Task: estimate the HSE06 hybrid DFT result for Cu2ScAlSe4 (I-42m) (+1.5% biaxial strain in the (001) plane, other dimensions held).
Answer: calculated band gap 2.28 eV

Q: What does r2SCAN+D3(BJ) give for La2SrTe2F4 (#139) (remark: doubtful)?
A: The mean electronic relative permittivity is 5.780 and the long-wavelength refractive index (mean over directions) is 2.404.

Task: estimate the r2SCAN+SOC result for NbIrCu4 (F-43m).
Answer: volume 12.6 Å³/atom

Task: estimate the r2SCAN meta-GGA result for SrSbAsO6 (#149).
Answer: static dielectric constant 9.3

Q: What does DFT (PBEsol) give for Ga2CuBa (#166) (remark: without LO-TO splitting)?
A: The highest zone-center phonon is 198 cm-1.

Task: estimate the DFT (PBEsol) result for Ca3SiF2 (#63).
Answer: calculated band gap 1.03 eV

Q: What does r2SCAN meta-GGA give for Al2FeMn (#123) (remark: doubtful: it relaxed to a cell whose proportions differ from the given one's by over 8%)?
A: The magnetic moment is 1.35 μB/atom.
As measured, Al2FeMn (alloy, Pm-3m) has a saturation moment per atom of 0.4725 μB (5 K, vibrating sample magnetometry).

Task: estimate the PBEsol+DMFT result for VCu5 (Cmmm) (remark: not the ground state).
Answer: calculated band gap 0.00 eV

Task: estimate the MS2 result for V3WN4 (#25).
Answer: density of states within about 0.2 eV of the Fermi level 0.318 states/eV per atom

Q: What does DFT (PBEsol) give for HfNa2F6 (#189)?
A: The shear modulus (Hill average) is 29.66 GPa, the Young's modulus (Hill average) is 77.16 GPa, the elastic constant C11 is 102.0 GPa, the elastic constant C12 is 50.65 GPa and the elastic constant C13 is 30.41 GPa.

Q: What does DFT (PBEsol) give for AlAgAu2 (#166)?
A: The volume is 16.6 Å³/atom.

Task: estimate the r2SCAN+rVV10+SOC result for RuNi2Al3 (P4/mmm).
Answer: density of states within about 0.2 eV of the Fermi level 0.334 states/eV per atom

Task: estimate the MACE-MPA-0 (machine-learned potential) result for Pt4Sc4GdLaMg2 (#12).
Answer: transverse speed of sound in a polycrystal 1.856 km/s and elastic Debye temperature 222.2 K

Q: What does optB88-vdW give for W3ZrS7Se (#156)?
A: The volume is 19.5 Å³/atom.

Task: estimate the DFT (PBEsol) result for MgCd2ZnTe4 (R3m).
Answer: elastic constant C13 28.07 GPa, elastic constant C33 71.94 GPa, elastic constant C44 12.55 GPa, Poisson's ratio (Hill average) 0.340, longitudinal speed of sound in a polycrystal 3.398 km/s and transverse speed of sound in a polycrystal 1.672 km/s

Task: estimate the DFT-LDA result for chalcopyrite CuBSe2 (-4.5% (100) biaxial strain, out-of-plane dimension fixed).
Answer: calculated band gap 1.04 eV